Calculated properties

Within HSE06@PBE, CdSnO₂ (cadmium tin oxide) (space group P4mm) (at 2 GPa) is found to have a calculated smallest direct gap of 1.567 eV. TiSn2S3Se3 (space group P3m1) (-2.25% biaxial strain in the (0001) plane) was studied in PET-OMat-S+D3(BJ) (machine-learned potential), where its volume equals 22.2 Å³ per atom. NaLi₂Cr₆O₁₂ (sodium lithium chromium oxide) (space group P-3) was studied in PBE+U, where its energy of formation equals -2.22 eV per atom. Al₈AsP₇ (space group Pmm2) was studied in DFT (PBEsol), where its energy of formation equals -0.56 eV per atom. Within r2SCAN meta-GGA, forsterite (Mg₂O₄Si) (space group Pnma) (at 2.5 GPa) is found to have a lattice constant a of 10.08 Å, a lattice constant b of 5.925 Å, a lattice constant c of 4.728 Å, a density of 3.308 g/cm³, a mean distance to the nearest neighbour of 1.749 Å and a shortest distance from Mg to its first shell of neighbours of 2.027 Å. In experiments on Mg2O4Si (forsterite, Pnma) at ambient pressure, the density is 3.21 g/cm³ (given as specific gravity). In experiments on Mg2O4Si (olivine, Pnma), a = 4.756, b = 10.198, c = 5.983 Å (single crystal, 300 K, single-crystal X-ray diffraction, on the paper's own axes). HfIn intermetallic (space group Pm-3m) was studied in LDA (VWN), where its density of states within about 0.2 eV of the Fermi level equals 1.297 states/eV per atom and its mean Fermi velocity equals 3.717 10⁵ m/s. CsScI₄ (cesium scandium iodide) (space group Cmmm) was studied in PBE0, where its calculated smallest direct gap equals 3.288 eV. Within rev-vdW-DF2, MnPS₃ (space group C2/m) ((001)-plane biaxial strain: -0.8%) is found to have a volume of 19.7 Å³ per atom. Within PET-OMat-S (machine-learned potential), CdCaO₂ (cadmium calcium oxide) (space group P-4m2) is found to have a shear modulus (Hill average) of 19.47 GPa, a Young's modulus (Hill average) of 54.13 GPa, an elastic constant C11 of 123.9 GPa, an elastic constant C12 of 57.23 GPa, an elastic constant C13 of 75.35 GPa and an elastic constant C33 of 83.57 GPa. FeO₆RuSb₂ (space group R3) was studied in DFT (PBE) (remark: doubtful), where its net moment equals 0.37 μB per atom. Within DFT-LDA, Al₂Ge₂S₅ (space group P-3m1) is found to have an energy of formation of -0.83 eV per atom. NbIr3 (space group Pm-3m) was studied in DFT (PBEsol), where its elastic constant C44 equals 270.4 GPa, its Poisson's ratio (Hill average) equals 0.236, its longitudinal speed of sound in a polycrystal equals 5.837 km/s, its transverse speed of sound in a polycrystal equals 3.432 km/s and its elastic Debye temperature equals 463.1 K. Within DFT (PBE), ScLuO₃ (scandium lutetium oxide) (space group P3m1) ((0001)-plane biaxial strain: +3.6%) is found to have a volume of 12.4 Å³ per atom. Within DFT (PBEsol), CuZnO₂ (copper zinc oxide) (space group P3m1) is found to have a lowest optical phonon at the zone centre (negative if imaginary) of 32.33 cm⁻¹. Within DFT (PBE), AlAs₂Ga₃P₂ (space group Amm2) (-2.4% strain applied along the [010] axis) is found to have a volume of 21.9 Å³ per atom. Within DFT-LDA, VBiAl₂O₆ (vanadium bismuth aluminum oxide) (space group R3) is found to have a density of states within about 0.2 eV of the Fermi level of 0.506 states/eV per atom, a spin polarisation near the Fermi level of 100 % and a largest spin moment on one atom of 2.053 μB. Within DFT-LDA, cubic N₄Si₃ ((001)-plane biaxial strain: -0.5%) is found to have a calculated smallest direct gap of 3.210 eV. Experiment gives unstrained N4Si3 (γ, spinel, Fd-3m) a band gap of 5.05 eV. Within DFT-LDA, LaIn₂N₃ (lanthanum indium nitride) (space group P-3m1) (ordering with P3m1 symmetry, 17% of pairs unlike) (remark: doubtful: it includes the strain energy of another functional's geometry) is found to have an energy relative to the P-3m1 order with 33% unlike pairs of 38.02 meV/atom. Within DFT (PBEsol), SrPbTi₂O₆ (strontium lead titanium oxide) (space group P4/mmm) is found to have a density of 6.782 g/cm³, a mean distance to the nearest neighbour of 2.109 Å, a lattice constant a of 3.904 Å, a lattice constant c of 7.815 Å and a mean distance from the Pb site to its 12 nearest neighbours of 2.781 Å. InAlP₂ (indium aluminum phosphide) (space group P-4m2) was studied in MACE-MPA-0 (machine-learned potential), where its volume equals 23.5 Å³ per atom. Within PET-MAD-S 1.6 (machine-learned potential), B₂GaN₄Sc (space group Amm2) (+1% strain applied along the [010] axis) is found to have a volume of 9.1 Å³ per atom. Within MACE-MPA-0 (machine-learned potential), HgBa₂CuO₄ (mercury barium copper oxide) (space group P4/mmm) ((001)-plane biaxial strain: +1.5%) (remark: without LO-TO splitting) is found to have a top optical phonon of 587 cm⁻¹. Ba3ZrTi2O9 (space group P4/mmm) (-3.6% biaxial strain in the (001) plane) was studied in DFT (PBEsol), where its strain normal to the (001) plane equals 2.428 %. Within DFT (PBEsol), Pb2HfTiO6 (space group R3m) (+0.5% biaxial strain in the (11-20) plane) (remark: doubtful) is found to have a hole mass (harmonic mean over directions) of 0.601 m_e. SnSi₉ (tin silicide) (space group I-4m2) was studied in DFT (PBEsol) (remark: without LO-TO splitting), where its top optical phonon equals 491 cm⁻¹. W6MoN7 (space group Cm) (-0.5% uniaxial strain along [010]) was studied in DFT (PBE), where its lattice constant a equals 7.636 Å, its lattice constant b equals 2.853 Å, its lattice constant c equals 13.23 Å, its density equals 14.95 g/cm³, its mean distance to the nearest neighbour equals 2.178 Å and its shortest distance from N to its first shell of neighbours equals 2.152 Å. O₄SiTi (space group F-43m) was studied in DFT (PBEsol), where its energy of formation equals -2.95 eV per atom. Within HSE06 hybrid DFT, Sc₂GaAlO₆ (scandium gallium aluminum oxide) (space group P-6m2) ((10-10)-plane biaxial strain: +1.5%) is found to have a calculated smallest direct gap of 4.960 eV. Within PBE+D3(BJ), Bi₂S₃Sb₂Te₃ (space group R3m) is found to have a bulk modulus of 40 GPa. In₂GaS₃ (indium gallium sulfide) (space group Immm) (+1.5% equibiaxial strain in (001), other strain components zero) was studied in DFT (PBE), where its mean distance to the nearest neighbour equals 2.752 Å, its shortest distance from S to its first shell of neighbours equals 2.716 Å and its longest distance from S to its first shell of neighbours equals 2.905 Å. Ba₂YAg₃O₆ (barium yttrium silver oxide) (space group P4/mmm) was studied in DFT (PBEsol), where its energy of formation equals -1.67 eV per atom. Within DFT-LDA, diamond-cubic Si (space group Fd-3m) (at 1.5 GPa) is found to have a mean electronic relative permittivity of 13.22, a long-wavelength refractive index (mean over directions) of 3.636 and a birefringence (extraordinary less ordinary index) of 0.000. Experimentally, Si (Fd-3m) at ambient pressure has a refractive index of 3.49 (at 1350 nm). Experimentally, Si (diamond, Fd-3m) at ambient pressure has an electronic permittivity of 11.9 (298 K).